Computed values

* Y5Nb2O12 (C2/m), -1% biaxial strain in the (001) plane: DFT (PBEsol) volume per atom 13.0 Å^3/atom
* SiH2Br2 (C2/c): rVV10 volume per atom 21.6 Å^3/atom
* Pt1 S8 Ti3 (R-3m), +4.5% biaxial strain in the (0001) plane: rev-vdW-DF2 volume per atom 20.6 Å^3/atom
* gamma-Mg2GeO4, at 5 GPa: WC volume per atom 10.0 Å^3/atom; vs observed: Mg2GeO4 (Fd-3m) at ambient pressure: volume 10.01 Å³/atom (diffraction)
* ScIrSi3 (I4mm): PET-OMat-S (machine-learned potential) volume per atom 16.4 Å^3/atom
* Co2 Fe1 Ni1 (I4/mmm): DFT (PBEsol) volume per atom 10.6 Å^3/atom
* Bi1 Eu1 Li1 (P63/mmc): PET-OMat-S (machine-learned potential) volume per atom 28.1 Å^3/atom
* Mo2 S6 Sn1 (P-3m1): r2SCAN+rVV10 volume per atom 19.5 Å^3/atom
* As3 S2 Se2 (C2/m): DFT (r2SCAN) volume per atom 24.4 Å^3/atom
* Ag4 Sr1 Zn1 (P-6m2), +2% biaxial strain in the (0001) plane: rMS-RPBEl volume per atom 21.9 Å^3/atom
* Cl2 F3 I1 Si1 (Cmce), at 0.5 GPa: PET-MAD-S 1.6+D3(BJ) (machine-learned potential) volume per atom 21.6 Å^3/atom
* Fe1 Ga1 N1 Ni2 (P4/mmm): DFT (r2SCAN) volume per atom 10.7 Å^3/atom
* Ag3 La1 Y1 Zn1 (Cm), -2% biaxial strain in the (100) plane: SevenNet-l3i5 (machine-learned potential) volume per atom 22.8 Å^3/atom
* Cu1 La1 O3 (R-3c), +2% uniaxial strain along [11-20]: PET-MAD-S 1.6 (machine-learned potential) volume per atom 11.4 Å^3/atom; vs observed: unstrained Cu1 La1 O3 (R-3c): volume 11.54 Å³/atom (diffraction)
* Co4AgRu5 (P4/mmm), -2% uniaxial strain along [100]: SevenNet-0 (machine-learned potential) volume per atom 12.9 Å^3/atom
* InNbO4 (P2/c), -1.6% uniaxial strain along [100]: MACE-MPA-0 (machine-learned potential) volume per atom 12.6 Å^3/atom; vs observed: unstrained InNbO4 (P2/c): volume 11.96 Å³/atom (diffraction)